Calculated properties

We ran r²SCAN+rVV10 on CuTlSe (P4/nmm) and found that its a-axis length is 4.021 Å and its cell length c is 8.309 Å. Measurements on it find a = 4.087, c = 8.195 Å (X-ray diffraction).